DFT results

Compound, Symmetry, Case, Theory, Remark, Result, experimental value
MgAg₂SiTe₄, #121, -, GGA-PBEsol, -, C13 40.06 GPa; C33 55.83 GPa; C44 19.30 GPa; Poisson's ratio (Hill) 0.363; polycrystalline P-wave velocity 3.494 km/s; transverse elastic wave velocity in the polycrystal 1.618 km/s, -
GaAl3N4, P-43m, -, GW (G0W0 from r2SCAN), -, calculated min. direct gap 5.052 eV, "Al0.75Ga0.25N (alloy, wurtzite, P63mc): band gap = 5.25 eV (film, 300 K, deep-UV photoluminescence)"
SiSe₂F₅, #12, -, r2SCAN+D4, -, density of states N(E) averaged over approximately EF ± 0.4 eV 0.124 states/eV per atom, -
zinc-blende InP, -, under biaxial strain of -2% in the (110) plane, LDA, -, mean atomic volume 24.3 Å3/atom, unstrained InP (F-43m): volume = 25.03 Å³/atom (diffraction)
ordered Mg₀.₅Hg₀.₅S₀.₂₅Te₀.₇₅, #25, -, r2SCAN-L, -, calculated band gap Eg 0.66 eV, -
Rb2LiIrCl6, I4/m, -, LDA, -, frequency of the lowest Γ-point optical mode (negative values denote imaginary frequencies) 51.67 cm^-1, -
SrLi₂S₂, #164, -, GGA-PBEsol, without LO-TO splitting, highest Γ-point phonon frequency 391 cm^-1, -
AuLaGe₂, #166, -, LDA, -, mean atomic volume 20.8 Å3/atom, -
Ga₂MgSe₄, #121, -, GW (G0W0 from HSE06), -, calculated min. direct gap 2.765 eV, "Ga2MgSe4 (defect chalcopyrite-like, tetragonal, I-4): band gap = 2.96 eV (powder, 300 K, UV-Vis-NIR diffuse reflectance)"
ordered Cs₀.₅Rb₀.₅CdBi, #99, -, HSE, -, calculated band gap Eg 0.00 eV, -
Ta8Co3C, P422, -, GGA-PBEsol, -, density of states N(E) averaged over approximately EF ± 0.4 eV 0.831 states/eV per atom; G_VRH 105.7 GPa; modulus of elasticity (Hill average) 277.9 GPa; C11 394.4 GPa; C12 204.0 GPa; C13 161.0 GPa, -
Cu₅Ag, #47, -, BEEF-vdW, -, enthalpy of formation 0.05 eV/atom, -
Hg4RhNi, I4/mmm, -, r²SCAN, -, density of states N(E) averaged over approximately EF ± 0.4 eV 0.411 states/eV per atom; G_VRH 40.87 GPa; modulus of elasticity (Hill average) 107.6 GPa; highest Γ-point phonon frequency of the simulation cell 207.7 cm^-1; Poisson's ratio (Hill) 0.316; polycrystalline P-wave velocity 3.421 km/s, -
InTl₂Rb₃O₆, #12, -, GGA-PBEsol, doubtful, hole effective mass mh* harmonically averaged over directions 1.570 m0, -
Mg2Al2Te4Se, P-3m1, +1% uniaxial strain along [1-100], HSE06+D3, doubtful: the cell may not be fully relaxed; without LO-TO splitting, highest Γ-point phonon frequency 420 cm^-1, -
AuAg₂Na₃F₆, #12, under biaxial strain of -1.6% in the (001) plane, HSE, -, calculated min. direct gap 3.395 eV, -
Cd5Hg2S6Se, Imm2, -, r2SCAN-L, -, hole effective mass mh* harmonically averaged over directions 0.298 m0, -
SrCO₃, #160, uniaxial [0001] strain of +0.75%, HSE, -, "calculated min. direct gap 6.438 eV; strain-induced change in total energy 0.009 meV/atom; uniaxial stress (+ tensile, − compressive) 0.339 GPa", -
Nb₂Te, #129, -, r2SCAN+rVV10, -, density of states N(E) averaged over approximately EF ± 0.2 eV 0.680 states/eV per atom, -
ZnBe₃SeTe₃, #6, under biaxial strain of +2% in the (100) plane, PET-OMAD-S (machine-learned potential), -, "strain-induced change in total energy 6.857 meV/atom; average in-plane normal stress (+ tensile, − compressive) 2.433 GPa", -
BaSbO3, R-3, -, HSE, -, calculated band gap Eg 1.65 eV, "BaSbO3 (breathing-distorted cubic perovskite, Fm-3m): smallest direct gap = 2.54 eV (powder, 300 K, diffuse reflectance spectroscopy)"
SnAgPdHf, #216, constrained to the HfPdAgAl lattice, MS-PBEl, -, density of states N(E) averaged over approximately EF ± 0.2 eV 0.312 states/eV per atom; avg. Fermi velocity vF 7.422 10⁵ m/s, -
Sb3GaS4Te2, Cm, -, PBEsol+D3(BJ), doubtful: it includes the strain energy of another functional's geometry, enthalpy of formation -0.07 eV/atom, -
ordered Mg₀.₇₅Hg₀.₂₅Se, #215, -, HSE, -, calculated band gap Eg 2.30 eV, -